Calculated properties

Q: What does r2SCAN+rVV10 give for ordered Ba0.8Ca0.2Cl2 [R-3m, #166]?
A: The formation energy per atom is -3.0 eV atom⁻¹.

Q: What does r2SCAN meta-GGA give for Ni5CaP3 [Cmcm, #63]?
A: The formation energy per atom is -0.8 eV atom⁻¹.

Q: What does r2SCAN+rVV10 give for UInHgCl6 [P-31c, #163]?
A: The formation energy per atom is -1.5 eV atom⁻¹.

Task: estimate the r2SCAN meta-GGA result for Ba2Pd12Sn7 [P-3].
Answer: formation energy per atom -0.6 eV atom⁻¹

Task: estimate the r2SCAN+U result for Na5NiO5C [Pmm2, #25].
Answer: formation energy per atom -1.6 eV atom⁻¹

Q: What does r2SCAN+U give for Mn8BaO16 [P2/c, #13]?
A: The formation energy per atom is -2.1 eV atom⁻¹.

Q: What does r2SCAN meta-GGA give for AlLaS3 [Pna2_1, #33]?
A: The formation energy per atom is -1.9 eV atom⁻¹.

Q: What does r2SCAN meta-GGA give for CuPt2Hf [I4/mmm, #139]?
A: The formation energy per atom is -0.9 eV atom⁻¹.

Task: estimate the r2SCAN meta-GGA result for Ti2MnIr2PdAl2 [P-4m2].
Answer: formation energy per atom -0.9 eV atom⁻¹

Task: estimate the r2SCAN+U+rVV10 result for NiCs2I4 [Cmmm, #65].
Answer: formation energy per atom -1.0 eV atom⁻¹

Q: What does r2SCAN+rVV10 give for CuY6Br10 [P-1, #2]?
A: The formation energy per atom is -1.7 eV atom⁻¹.

Task: estimate the r2SCAN meta-GGA result for Pt2PdSr2 [Immm, #71].
Answer: formation energy per atom -0.8 eV atom⁻¹

Task: estimate the r2SCAN meta-GGA result for Pb3Au [I-42m, #121].
Answer: formation energy per atom -0.1 eV atom⁻¹
When it is measured, the formation enthalpy is -6.41 kJ/mol (at 298 K, by solution calorimetry in liquid lead).

Q: What does r2SCAN meta-GGA give for Co4ScCa [F-43m, #216]?
A: The formation energy per atom is 0.0 eV atom⁻¹.

Q: What does r2SCAN+rVV10 give for Pb3Te2S [Immm, #71]?
A: The formation energy per atom is -0.5 eV atom⁻¹.

Task: estimate the r2SCAN meta-GGA result for Pt5Ca [P6/mmm, #191].
Answer: formation energy per atom -0.6 eV atom⁻¹

Task: estimate the r2SCAN meta-GGA result for Tl3LiF4 [Pmn2_1, #31].
Answer: formation energy per atom -2.2 eV atom⁻¹

Task: estimate the r2SCAN+rVV10 result for GaKCl4 [Pnna, #52].
Answer: formation energy per atom -1.8 eV atom⁻¹

Q: What does r2SCAN meta-GGA give for YCmS3 [Cmcm]?
A: The formation energy per atom is -2.3 eV atom⁻¹.

Q: What does r2SCAN meta-GGA give for CrRh4IrGa2 [P4/mmm]?
A: The formation energy per atom is -0.4 eV atom⁻¹.

Q: What does r2SCAN meta-GGA give for Al2CuHf [P4/mmm, #123]?
A: The formation energy per atom is -0.4 eV atom⁻¹.

Q: What does r2SCAN meta-GGA give for Li2PdSb [F-43m]?
A: The formation energy per atom is -0.7 eV atom⁻¹.

Q: What does r2SCAN meta-GGA give for In2PtLa [Cmcm, #63]?
A: The formation energy per atom is -0.9 eV atom⁻¹.

Task: estimate the r2SCAN meta-GGA result for Sc2MgAu [P4/mmm].
Answer: formation energy per atom -0.5 eV atom⁻¹

Task: estimate the r2SCAN meta-GGA result for SrIrVO6 [C2].
Answer: formation energy per atom -2.1 eV atom⁻¹

Q: What does r2SCAN meta-GGA give for Ti4Ta2NbMo2 [P-1]?
A: The formation energy per atom is 0.0 eV atom⁻¹.

Task: estimate the r2SCAN+rVV10 result for Sr2NI [P6_3/mmc, #194].
Answer: formation energy per atom -1.4 eV atom⁻¹

Q: What does r2SCAN meta-GGA give for Pt2LaBa [R-3m, #166]?
A: The formation energy per atom is -1.0 eV atom⁻¹.

Task: estimate the r2SCAN meta-GGA result for Pd2Zr2Sc [P4/mbm, #127].
Answer: formation energy per atom -0.6 eV atom⁻¹

Task: estimate the r2SCAN meta-GGA result for Rh2In3 [P-3m1].
Answer: formation energy per atom -0.5 eV atom⁻¹

Task: estimate the r2SCAN meta-GGA result for In2AgBa2 [C2/m, #12].
Answer: formation energy per atom -0.5 eV atom⁻¹

Task: estimate the r2SCAN meta-GGA result for SnMgTeO6 [P-31c, #163].
Answer: formation energy per atom -1.8 eV atom⁻¹